Q: What does PBE give for Cu2Ru (Fm-3m)?
A: The lowest zone-centre optic mode frequency (negative when imaginary) is 163.8 cm⁻¹.

Experimentally, Sn3N4 (γ, spinel, Fd-3m) has a bulk modulus of 149 GPa (equation of state).
Q: What does LDA give for β-Sn3N4?
A: The bulk modulus K is 130 GPa.

Q: What does PET-OMat-S (machine-learned potential) give for Pt4GeSi (C2/m)?
A: The bulk modulus K is 187 GPa.

Task: estimate the r²SCAN+SOC result for SnSi2CGe2 (P3m1) (-2% biaxial strain parallel to (0001)).
Answer: strain-induced change in total energy 11.61 meV/atom and average of the two in-plane principal stresses (tension taken as positive) -4.952 GPa

Task: estimate the PBE result for PtMnTe2 (P-3m1) (uniaxially strained by -1.5% along [11-20]).
Answer: net spin moment 0.00 μB per atom

Task: estimate the rev-vdW-DF2 result for ScGe2InTe5 (P3m1).
Answer: V/N 29.2 Å³/atom

Measurements on K2Te (Fm-3m) find a volume of 45.15 Å³/atom (diffraction).
Task: estimate the r²SCAN+D3(BJ) result for K2Te (Fm-3m).
Answer: V/N 44.2 Å³/atom

Q: What does revPBE give for NaAuCl2 (P4/mmm) (on the lattice of NaAgCl2) (remark: doubtful)?
A: The mean density of states in a window of roughly ±0.2 eV centred on E_F is 0.112 states/eV per atom.